DFT results

Formula & Space group & Case & Theory & Remark & Result & experiment \\
\hline
tetragonal Ti4GaSi7 & I-4m2, no. 119 & (116) surface plane & r²SCAN & - & work function φ 4.40 eV & - \\
Zn7Sn8BiAs16 & I-4 & (103) surface & r²SCAN & - & γ_surf 0.51 J m⁻² & - \\
Pd2Tl & Pnma & (210) surface & r²SCAN & - & work function φ 4.42 eV & - \\
monoclinic Ti6VGa5 & P2/m, no. 10 & - & r²SCAN & 67% if the elements aren't told apart & proportion of the equilibrium particle surface occupied by the dominant facet type 28 % & - \\
hexagonal BaPd3Ga2 & P6/mmm, no. 191 & neutral V(Pd) & r2SCAN with the RPA's correction & - & palladium vacancy energy E_vac with the random-phase approximation (RPA) correction 1.93 eV & - \\
tetragonal Cu2TaPdTe4 & P-42m, no. 111 & neutral V(Te) & r2SCAN+rVV10 & - & total magnetic moment change ΔM upon vacancy formation 0.00 Bohr magnetons & - \\
triclinic Pd4Ag7Au & P-1, no. 2 & (1-21) surface plane & RPBE & - & ΔE_ads of undissociated O2 at the RPBE level -0.21 eV & - \\
Nb2PdTe6 & C2/m & - & vdW-DF3-opt2 & - & formation enthalpy -0.39 eV/atom & - \\
hexagonal Hf5Al3N & P6_3/mcm, no. 193 & - & r²SCAN & - & average volume per atom 17.6 Å³ per atom & - \\
cubic Y31NbAg32 & Im-3m, no. 229 & - & DFT-LDA & - & ρ 7.44 g cm⁻³; E_compound − E_competing phases 31 meV per atom; electronic DOS g(EF) 0.61 per eV per atom & - \\
orthorhombic TaTe5 & Cmcm, no. 63 & (010) surface plane & r²SCAN & - & γ_surf 0.04 J m⁻² & - \\
orthorhombic BaLaCuSe3 & Pnma, no. 62 & - & HSE & - & calculated direct gap Eg^dir 1.97 eV; calculated fundamental gap including spin–orbit effects 1.88 eV & - \\
tetragonal Sc4ZrN5 & I4/m, no. 87 & neutral V(N) & r²SCAN & - & total magnetic moment change ΔM upon vacancy formation 0.00 Bohr magnetons & - \\
cubic Zr6ZnGa & Fm-3m, no. 225 & - & r²SCAN & - & magnetization M 0.00 μB per atom & - \\
Ti2Ge & I4/mmm & - & r²SCAN & - & average volume per atom 16.3 Å³ per atom & - \\
tetragonal Rb2SbBr5 & I4mm, no. 107 & - & r2SCAN+rVV10 & - & formation enthalpy -1.35 eV/atom & - \\
tetragonal Ca2HgZnSe4 & I-42m, no. 121 & - & r²SCAN & - & r2SCAN-calculated ε_inf 5.60 & - \\
CaGa2I6 & R3 & - & r2SCAN+rVV10 & - & K0 11 GPa & - \\
RbCo2Al9 & P6/mmm & (11-20) surface, no spin & r²SCAN & - & work function φ 3.89 eV & - \\
monoclinic BaMg(SeO3)2 & P2_1/c, no. 14 & - & r2SCAN+rVV10 & - & formation enthalpy -1.95 eV/atom & - \\
rhombohedral TlBiTe2 & R-3m, no. 166 & neutral V(Te), tellurium-rich environment & r2SCAN+rVV10 & - & energy of formation 1.90 eV & - \\
rhombohedral MgSb2Te4 & R-3m, no. 166 & - & G0W0 from r2SCAN & - & one-shot GW band gap 0.86 eV & - \\
tetragonal MgIn2SnAs4 & I-42m, no. 121 & - & the RPA on formation and cohesion (on r2SCAN's orbitals) & from fcc In, white Sn and grey As & E_f (RPA) -0.36 eV/atom & - \\
Ta3B2 & P4/mbm & (211) surface & GGA-PBEsol & - & work function φ 4.16 eV & - \\
rhombohedral LiBiTe2 & R-3m, no. 166 & - & r2SCAN+rVV10 & - & calculated band gap Eg 1.42 eV & - \\
orthorhombic YCr2B6 & Immm, no. 71 & (121) surface plane, without spin polarization & r²SCAN & - & γ_surf 2.29 J m⁻² & - \\
Ca3Bi2O & Pbam & - & r²SCAN & - & formation enthalpy -1.59 eV/atom & - \\
monoclinic Ga11Si36C36BiN12 & Cm, no. 8 & - & r²SCAN & - & average volume per atom 10.7 Å³ per atom & - \\
rhombohedral MgB9N & R-3m, no. 166 & Li(Mg) & the study of a defect (r2SCAN, against HSE06's band edges) & - & E_f(defect) at EF = (EV + EC)/2 for the most favorable chemical potentials -0.66 eV; formation energy of the defect on its preferred site (Fermi level at midgap, most favourable chemical potentials) -0.66 eV & - \\
tetragonal Mg2Ag6In & P4_2/mnm, no. 136 & - & r²SCAN & - & shear modulus μ 24 GPa; Young modulus 66 GPa & - \\
wurtzite GaP & P63mc & - & r²SCAN & - & average volume per atom 20.3 Å³ per atom & GaP (F-43m): volume = 20.24 Å³/atom (diffraction) \\
Y2AuSn & Amm2 & (211) surface & r²SCAN & - & γ_surf 1.11 J m⁻² & - \\